formula  symmetry  system  functional  calculated band gap [eV]  measured
SrCa$_5$  C2/m  (100) slab, 9.7 Å thick  r2SCAN meta-GGA  0.00  -
GeCSi$_6$  R3  -  LDA (VWN)  0.00  -
Al$_5$InN$_6$  C2/m  -  PBE0@PBE  5.39  -
SbPO4  -  sheet  DFT (PBEsol)  4.40  -
SiGe$_3$N$_4$O$_2$  P1  -  B3LYP  5.13  -
cesium titanium(IV) chloride  Fm$\bar{3}$m  -  HSE06 hybrid DFT  3.62  Cs2TiCl6 (Fm-3m): optical gap 2.54 eV (film, optical absorption onset)
cubic SrF2  Fm-3m  (110) surface, 10.2 Å film  PBE0@PBE  8.16  -
AlWRu  P3m1  (11$\bar{2}$0) slab, 7.1 Å thick  DFT (PBE)  0.00  -